Computed values

- B₄Co₄LaLu in No. 123: r2SCAN V/N 12.1 Å³/atom
- CaGe₂Ru₂ in No. 70: PBE V/N 19.8 Å³/atom
- AsKSZr in No. 160: HSE06 V/N 24.7 Å³/atom
- Nb2CuC in P63/mmc: r2SCAN V/N 14.0 Å³/atom
- NdPd₄Sb₁₂ in No. 204: r2SCAN V/N 25.7 Å³/atom
- silicon disulfide (SiS₂) in No. 62: HSEsol V/N 22.0 Å³/atom [experiment: SiS2 (I-42d): volume = 21.34 Å³/atom (diffraction)]
- BaCe₂O₆Sr in No. 11: r2SCAN V/N 16.6 Å³/atom
- La3C14 in C2/m: r2SCAN V/N 12.1 Å³/atom
- dicopper tin trisulfide (Cu₂SnS₃) in No. 44: r2SCAN+rVV10 V/N 19.7 Å³/atom [experiment: Cu2SnS3 (Cc): volume = 20.06 Å³/atom (293 K, diffraction)]
- TiV2W in F-43m: r2SCAN V/N 15.0 Å³/atom
- CuEuNi₄ in No. 187: r2SCAN V/N 13.9 Å³/atom
- Br₄Cs₂Mg in No. 11: r2SCAN V/N 40.7 Å³/atom